Computed values

monoclinic ScTaSb₂Cl₂ in P2/m, No. 10, under 8 GPa pressure / PBE+D3(BJ) / V/N 20 Å³/atom
WMoS4 in R3m, +3% biaxial strain in the (0001) plane / GFN1-xTB (tight binding) / V/N 18 Å³/atom
Nb2CN in C2/m, -3% biaxial strain in the (001) plane / DFT (PBE) / V/N 11 Å³/atom
orthorhombic chromium vanadate / PET-OMat-S (machine-learned potential) (remark: not the ground state) / V/N 12 Å³/atom [experiment: volume 11.38 Å³/atom (diffraction)]